When MoSc2C3 in C2/m is calculated with r²SCAN, the V/N is 11.5 A^3/atom.

We ran PBEsol on GaMgLi2 in F-43m and found that its V/N is 16.9 A^3/atom.

When Ta2Al2BeO9 in R-3c is calculated with HSE06, the V/N is 9.6 A^3/atom.

We ran r2SCAN+rVV10 on Ag2Mg2CdTe4 in C2/m and found that its V/N is 27.2 A^3/atom.

We ran r²SCAN on MoBiN3 in C2/c (no spin) and found that its V/N is 17.1 A^3/atom.

When Ti9Sc8ZnN18 in P-31m is calculated with r²SCAN, the V/N is 10.2 A^3/atom.

We ran r2SCAN+rVV10 on SnMg2S2Cl4 in P-3m1 and found that its V/N is 22.6 A^3/atom.

We ran r2SCAN+rVV10 on KLaP2Se6 in P21/c and found that its V/N is 27.0 A^3/atom.

When Ba2Ge4Te3Se7 in F-43m is calculated with r2SCAN+rVV10, the V/N is 31.3 A^3/atom.

We ran r2SCAN+rVV10 on ZnSnO2 in P42/m and found that its V/N is 14.8 A^3/atom.

We ran r2SCAN+U on YNi2InO7 in P4122 and found that its V/N is 10.4 A^3/atom.

When Rb2Cu3Se3 in Cmcm is calculated with r2SCAN+rVV10, the V/N is 28.5 A^3/atom.

We ran r2SCAN+rVV10 on Ge4Te3S in R3m and found that its V/N is 25.4 A^3/atom.

When Be3P2 in Ibam is calculated with r²SCAN, the V/N is 13.6 A^3/atom.

When Ag2Te2O7 in Imma is calculated with r²SCAN, the V/N is 12.9 A^3/atom.

Experimentally, Ni2SiO4 (Fd-3m) has a volume of 9.30 Å³/atom (296 K, diffraction). When gamma-Ni2SiO4 is calculated with r2SCAN+U+rVV10, the V/N is 9.3 A^3/atom.